DFT results

formula & symmetry & case & functional & volume [Å³/atom] & expt. \\
\hline
TaTiNb2O8 & Pmmm, no. 47 & - & PET-OMat-S (machine-learned potential) & 11.9 & - \\
scandium aluminate & R32, no. 155 & at a pressure of 8 GPa & MACE-MPA-0 (machine-learned potential) & 9.9 & ScAlO3 (Pnma) at ambient pressure: volume 9.30 Å³/atom (diffraction) \\
CuCo & P-3m1, no. 164 & - & MEAM (force field) & 11.5 & - \\
ordered In0.5Al0.5Bi & P-4m2, no. 115 & - & PET-MAD-S 1.6 (machine-learned potential) & 35.2 & - \\